First-principles data

[DFT (PBEsol)] 4H-SiC (P6_3mc), biaxially strained by -1% in the (0001) plane: average volume per atom = 10.2 Å^3/atom [observed: unstrained SiC (51-layer polytype, R3m): volume = 10.34 Å³/atom (diffraction)]
[HSEsol] Hf3S4Se2 (P-3m1): computed minimum vertical band gap = 2.100 eV
[DFT (PBEsol)] Zn2PI (R-3m): average volume per atom = 20.3 Å^3/atom
[PBE+SOC] HfSe2, sheet, +2% biaxial strain in its plane: ionization energy = 5.43 eV
[DFT (PBEsol)] L12-ordered PtFe3: average volume per atom = 12.3 Å^3/atom [observed: volume = 12.97 Å³/atom (diffraction)]
[DFT (PBE)] HCdOCl (P63mc), +2.4% uniaxial strain along [11-20]: unit cell dimension a = 3.727 Å, c = 10.60 Å, density = 4.228 g cm⁻³, mean NN distance = 1.741 Å, d_min(Cl–first shell) = 2.701 Å, maximum first-shell Cl–neighbour separation r_max = 2.838 Å [observed: unstrained HCdOCl (CdI2 type, P63mc): a = 3.66, c = 10.27 Å]
[DFT (PBE)] Zn3Se2Te (Imm2): CBM effective mass = 0.08 m_0
[PET-OMat-S (machine-learned potential)] NiLiAsO4 (I-4) (remark: without LO-TO splitting): maximum zone-center phonon frequency (no LO-TO splitting) = 764 1/cm
[PBE+D3(BJ)] titanium tin selenide (TiSnSe4) (P3m1), under 1.5 GPa pressure: average volume per atom = 22.5 Å^3/atom
[rev-vdW-DF2] ordered Ga1.5Al0.5BN3 (Amm2), under 1 GPa pressure: computed minimum vertical band gap = 2.057 eV
[DFT (PBEsol)] HfZr3CN3 (P3m1), +0.75% shear strain between [1-100] and [0001]: density of states N(E) averaged over approximately E_F ± 0.2 eV = 0.265 states/eV per atom, strain energy per atom = 0.269 meV atom⁻¹, shear component of the stress tensor = 0.956 GPa
[DFT (PBEsol)] tin platinum sulfide (Sn3PtS8) (R-3m), biaxially strained by -0.8% in the (0001) plane: average volume per atom = 22.2 Å^3/atom
[PBE+D3(BJ)] ordered WS1.25Te0.75 (Cm): computed minimum vertical band gap = 0.994 eV
[DFT (PBE)] Cr2HfCN2 (I4/mmm) (remark: not the ground state): formation enthalpy = -0.53 eV/atom
[DFT (PBE)] cobalt boride (Co4B3) (C2/c), ε_biax = +3% in the (100) plane, all other strains zero: density of states N(E) averaged over approximately E_F ± 0.4 eV = 0.976 states/eV per atom, spin polarization near E_F = -29.65 %, max. atomic spin moment m_s = 0.422 μ_B, strain energy per atom = 23.74 meV atom⁻¹, ⟨σ_∥⟩ (tension positive) = 14.05 GPa
[DFT (PBE)] zirconium sulfide (ZrS2), atomically thin sheet, -1.5% uniaxial strain along the shortest lattice vector: mean NN distance = 2.565 Å, vertical distance between the top and bottom atoms = 2.920 Å, d_min(Zr–first shell) = 2.565 Å, maximum first-shell Zr–neighbour separation r_max = 2.578 Å, in-plane transverse strain = 0.287 %